DFT results

Formula, Symmetry, Case, lab value, Theory, Remark, Result
V4BeC4, I4/m, -, -, DFT (PBEsol), -, formation energy from the elements -0.4 eV atom⁻¹
rhombohedral MoZnN2, "R3m, no. 160", -, -, hybrid DFT (HSE06), -, calculated energy band gap 1.1 eV
hexagonal Mn2Ti4SiC5, "P63/mmc, no. 194", -, -, DFT (r2SCAN), -, net magnetic moment μ 0.0 μ_B/atom
tetragonal Hg2GeBi4, "P-42m, no. 111", -, -, r2SCAN+rVV10, -, V/N 33 A^3/atom
monoclinic TaInTl2S5, "P21/m, no. 11", -, -, DFT (r2SCAN), -, formation energy from the elements -0.8 eV atom⁻¹
triclinic Rh7Mn9Li7O32, "P1, no. 1", -, -, r2SCAN+U, -, bulk elastic modulus 131 GPa
tetragonal WV6Y, "P4/nmm, no. 129", -, -, DFT (r2SCAN), the magnetic order is undecided, net magnetic moment μ 0.0 μ_B/atom
monoclinic SrGeO2, "P21, no. 4", -, -, DFT (r2SCAN), -, V/N 16 A^3/atom
tetragonal Ga2ZnSiAs4, "I-42m, no. 121", -, -, DFT (r2SCAN), -, formation energy from the elements -0.4 eV atom⁻¹
orthorhombic ordered In0.5Ga0.5N, "Pna21, no. 33", "light: sun, lifetime: 1, gap: HSE06, bands: semilocal", -, "a photovoltaic cell's simulation (drift-diffusion, with HSE06's gap and AMSET on r2SCAN's bands)", -, η_cell under solar irradiation 18.3 %; open-circuit voltage under solar illumination 1.07 V; short-circuit photocurrent normalised to incident solar power 206 mA/W; solar cell fill factor in sunlight 83 %
NaSr3Nb6W3Te3O36, P1, -, -, DFT (r2SCAN), -, ρ 5.59 g/cm3; decomposition energy (negative if stable) 66 meV per atom; atomisation energy per atom 5.81 eV atom⁻¹; density of states at the Fermi level 0.09 per eV per atom
monoclinic YKP2O7, "P21/c, no. 14", -, -, r2SCAN+rVV10, -, formation energy from the elements -2.9 eV atom⁻¹
trigonal GaMn2Si, "P312, no. 149", -, -, DFT (r2SCAN), -, ρ 6.24 g/cm3; decomposition energy (negative if stable) 76 meV per atom; atomisation energy per atom 3.72 eV atom⁻¹; density of states at the Fermi level 0.40 per eV per atom
monoclinic WNiCu2S5, "C2, no. 5", -, -, r2SCAN+rVV10, -, "maximum local magnetic moment 0.94 Bohr magnetons; magnetisation μ_0M 0.00 T; lowest energy among non-FM spin configurations, referenced to FM -31 meV per magnetic atom"
Cu2Hg2SnSe4Cl2, P1, no spin, -, r2SCAN+rVV10, -, V/N 24 A^3/atom
monoclinic GeWO5, "P21, no. 4", -, -, r2SCAN+rVV10, -, ρ 7.63 g/cm3; decomposition energy (negative if stable) 55 meV per atom; atomisation energy per atom 5.91 eV atom⁻¹
monoclinic V3Sc5Ca, "P21/c, no. 14", -, -, DFT (r2SCAN), -, formation energy from the elements 0.1 eV atom⁻¹
rhombohedral BiTlNi3S2, "R-3m, no. 166", -, -, "derived from a Pourbaix diagram (r2SCAN, with tabulated energies of ions and oxides)", -, "worst-case Pourbaix instability ΔG_pbx normalised per nickel atom (pH = 14, E = −0.2 to 0.2 V) 0.26 eV"
tetragonal TaAs, "I41md, no. 109", -, -, DFT (r2SCAN), -, G 104 GPa; Young modulus 264 GPa
rhombohedral Al3Ni4Sc, "R-3m, no. 166", -, -, DFT (r2SCAN), -, ρ 5.91 g/cm3; decomposition energy (negative if stable) 27 meV per atom; atomisation energy per atom 4.80 eV atom⁻¹; density of states at the Fermi level 0.43 per eV per atom
orthorhombic Ni2TaTe2, "Pnma, no. 62", -, -, DFT (r2SCAN), -, "line resistivity at 8 nm linewidth and 300 K (square cross-section, r2SCAN) 48.1 micro-ohm cm"
triclinic NbCu3O4, "P-1, no. 2", -, -, DFT (r2SCAN), -, calculated energy band gap 1.1 eV
MoCrRh6, P-6m2, -, -, DFT (r2SCAN), -, G 127 GPa; Young modulus 328 GPa
tetragonal PdCuO2, "I41/amd, no. 141", -, -, r2SCAN+U, -, "maximum local magnetic moment 0.63 Bohr magnetons; magnetisation μ_0M 0.00 T; lowest energy among non-FM spin configurations, referenced to FM -25.7 meV per magnetic atom"
orthorhombic V2Nb5N8, "Cmcm, no. 63", -, -, DFT (r2SCAN), -, bulk elastic modulus 277 GPa
triclinic Ga4Fe5Cd3S16, "P1, no. 1", -, -, hybrid DFT (HSE06), -, calculated energy band gap 2.1 eV
tetragonal RhMn3H, "P-4m2, no. 115", -, -, DFT (r2SCAN), -, V/N 12 A^3/atom
monoclinic CoAgCaF6, "Cc, no. 9", -, -, r2SCAN+U, -, "maximum local magnetic moment 2.60 Bohr magnetons; magnetisation μ_0M 0.00 T; lowest energy among non-FM spin configurations, referenced to FM -12 meV per magnetic atom"
γ-In2Se3, -, (0001) facet, -, r2SCAN+rVV10, perhaps lowered by a distortion, E_surf 0.4 J m⁻²
Ni2Ir2S5, I-4, -, -, r2SCAN+rVV10, the magnetic order is undecided, maximum local magnetic moment 1.01 Bohr magnetons; magnetisation μ_0M 0.03 T; absolute value of the spin polarization at E_F 1 %
tetragonal Zn, "I4/mmm, no. 139", -, "Zn (P63/mmc): density 7.13 g/cm³ (at STP); Zn (hcp, P63/mmc): cohesive energy 1.34 eV per atom", r2SCAN+rVV10, -, ρ 7.52 g/cm3; atomisation energy per atom 1.65 eV atom⁻¹; density of states at the Fermi level 0.238 per eV per atom
K5SiN3, P-62m, -, -, DFT (r2SCAN), -, ρ 2.20 g/cm3; decomposition energy (negative if stable) 301 meV per atom; atomisation energy per atom 2.72 eV atom⁻¹; density of states at the Fermi level 0.26 per eV per atom